Simulation summary

compound & space group & system & method & remark & atomic volume [Å^3/atom] & measured \\
\hline
triclinic Ag2CdSnS2Se2 & P1 & - & r2SCAN meta-GGA & - & 26.5 & - \\
In2Si2S5O & Cm & - & r²SCAN+D3(BJ)-ATM & - & 20.2 & - \\
RuCu2Pt2Pd4 & Imm2 & - & DFT (PBEsol) & - & 14.0 & - \\
δ-Pd2Al3 & - & - & DFT (PBEsol) & - & 15.8 & - \\
PtS2Cl6 & P-1 & - & rev-vdW-DF2 & - & 24.9 & - \\
monoclinic CuCaAlSe3 & Cm & - & HSE06 hybrid DFT & - & 25.8 & - \\
rhombohedral Sn5STe4 & R-3m & - & DFT (PBEsol) & - & 29.4 & - \\
hcp nickel & P63/mmc & - & r2SCAN meta-GGA & - & 10.6 & Ni (Fm-3m): volume 10.94 Å³/atom (diffraction) \\
Ga5Al3Se7S & P3m1 & - & r²SCAN+D3(BJ) & - & 24.2 & - \\
tetragonal TiNi2Pd & P4/mmm & - & r2SCAN meta-GGA & - & 12.6 & - \\
Ca2SnZnO4 & P2/m & at 16 GPa & DFT (PBEsol) & - & 12.0 & - \\
tetragonal Rb2CaMgSb2 & P-4m2 & uniaxial [001] strain of +0.5% & PET-MAD-S 1.6 (machine-learned potential) & - & 37.2 & - \\
Ni3Ag2In & C2 & - & optPBE-vdW & - & 14.9 & - \\
hexagonal WMo2S4Se2 & P-6m2 & - & GFN1-xTB (tight binding) & doubtful: it relaxed to a cell whose proportions differ from the given one's by over 8% & 18.5 & - \\
triclinic Ag2SnGeSi2P6 & P1 & P1 ordered phase, 43% dissimilar pairs & r2SCAN meta-GGA & - & 21.0 & - \\
orthorhombic Sc3Ti3Rh4In6 & Amm2 & - & r2SCAN meta-GGA & - & 18.7 & - \\